Formula & Space group & System & observed & Method & Remark & Result \\
\hline
yttrium fluoride (YF$_{3}$) & P$\bar{3}$c1, #165 & - & - & HSE06 & - & computed widest gap near the Fermi level 10.02 eV; computed gap between filled and empty levels 10.02 eV \\
lanthanum iron zinc carbide (La$_{2}$FeZnC) & P4/mmm, #123 & Ga on the Zn site (Ga$_{\mathrm{Zn}}$), 1/6 substitution & - & PET-OMat-S (machine-learned potential) & - & substitution energy -0.4 eV \\
Mn$_{4}$AlC$_{2}$As (11$\bar{2}$0) surface & P$\bar{6}$m2, #187 & film thickness 4.4 Å & - & MACE-MPA-0 (machine-learned potential) & - & surface energy 1.8 J/m² \\
KAgSiF6 & P312 & - & - & HSE03 & - & computed widest gap near the Fermi level 5.084 eV; computed gap between filled and empty levels 5.084 eV \\
NaHSe & Ama2, #40 & neutral Se vacancy (V$_{\mathrm{Se}}$), 24-atom host supercell, chemical potentials taken from the elemental phases & - & LDA & doubtful: it includes the strain energy of another functional's geometry & formation energy 2.1 eV \\
BaZrP2 & R-3m & (11-20) surface, 7.8 Å film & - & vdW-DF-cx & doubtful: it includes the strain energy of another functional's geometry & surface energy 1.0 J/m² \\
Rh-Pd-Ga compound RhPdGa & I4mm, #107 & (100) facet, film thickness 11.6 Å & - & r2SCAN & - & work function 4.3 eV \\
Sc-Fe-Ag compound Sc$_{2}$FeAg & P4/mmm, #123 & (110) facet, film thickness 8.8 Å & - & rMS-RPBEl & doubtful: it includes the strain energy of another functional's geometry & surface energy 1.6 J/m² \\
Al$_{4}$Co$_{4}$Ni$_{4}$Cu$_{3}$Ag & Immm, #71 & - & - & MACE-MPA-0 (machine-learned potential) & - & transverse speed of sound in a polycrystal 2.943 km/s; elastic Debye temperature 428.5 K \\
MgCu6O8 & Fm-3m & - & - & PBEsol+DMFT & - & largest lasting moment of a d shell in the paramagnet 0.379 μB; largest instantaneous moment of a d shell 0.880 μB \\
Rb2Se2O7 & C2/c & P substituting for O (site 1 of 4), 1 in 28 & - & HSE06 & - & lattice constant a 13.67 Å; lattice constant b 8.051 Å; lattice constant c 7.850 Å; mean distance from the doped site to its 2 nearest neighbours 2.322 Å; change in volume per atom 2.504 % \\
AgPbSeF & P4/nmm, #129 & neutral Se vacancy (V$_{\mathrm{Se}}$), 32-atom host supercell, chemical potentials taken from the elemental phases & - & PBEsol & - & formation energy 1.8 eV \\
BiSbS2I2 & Pmn21 & sheet, 1 layer & - & rev-vdW-DF2 & - & cleavage energy 0.4 J/m² \\
strontium calcium sulfide (SrCa$_{4}$S$_{5}$) & C2/m, #12 & (100) facet, film thickness 17.5 Å & - & LDA & - & electron affinity 3.3 eV \\
Zr3TiN4 & I4/mmm & neutral N vacancy (next to 1 Ti and 5 Zr), 32-atom cell, from the pure elements & - & HSE06 & doubtful: it includes the strain energy of another functional's geometry & formation energy 3.2 eV \\
cesium gold iodide (Cs$_{3}$Au$_{2}$I) & P4/mmm, #123 & neutral Au vacancy (V$_{\mathrm{Au}}$), 24-atom host supercell & - & MS-B86bl & - & computed widest gap near the Fermi level 2.086 eV; computed gap between filled and empty levels 0.000 eV \\
Mg2SbAsTe4Br2 & Cm & - & - & GAM & - & formation energy -0.4 eV per atom \\
SnSi$_{4}$C$_{3}$Ge$_{2}$ & P3m1, #156 & neutral Si antisite on the Ge site (Si$_{\mathrm{Ge}}$) (site 2 of 2), 30-atom host supercell & - & PBEsol & - & density of states within about 0.4 eV of the Fermi level 0.174 states/eV per atom \\
Nb$_{3}$Mo$_{3}$CN$_{5}$ & P3m1, #156 & P on the C site (P$_{\mathrm{C}}$), 1/4 substitution & - & r2SCAN & - & lattice constant a 2.965 Å; lattice constant c 16.68 Å; mean distance from the doped site to its 6 nearest neighbours 2.320 Å; change in volume per atom 1.917 % \\
cadmium tin zinc telluride (Cd$_{2}$SnZn$_{2}$Te$_{5}$) & Cm, #8 & neutral Te vacancy (V$_{\mathrm{Te}}$) (next to 2 Zn), 30-atom host supercell, chemical potentials taken from the elemental phases & - & BLYP & doubtful: it includes the strain energy of another functional's geometry & formation energy 0.2 eV \\
LiBa3Ru2O9 & P-3m1 & - & - & PBEsol+DMFT & - & largest lasting moment of a d shell in the paramagnet 1.409 μB; largest instantaneous moment of a d shell 2.107 μB \\
indium sulfide (InS) & R$\bar{3}$m, #166 & - & InS (orthorhombic, Pnnm): band gap 2.11 eV (single crystal, 10 K, optical absorption) & LDA & - & computed band gap 0.6 eV \\
Al$_{5}$P$_{4}$Sb (010) surface & Cm, #8 & film thickness 5.9 Å & - & HSE12s & - & electron affinity 5.0 eV \\
vanadium hafnium tantalum carbide (VHf$_{2}$TaC$_{4}$) & R$\bar{3}$m, #166 & - & - & PBEsol & - & formation energy -0.8 eV per atom \\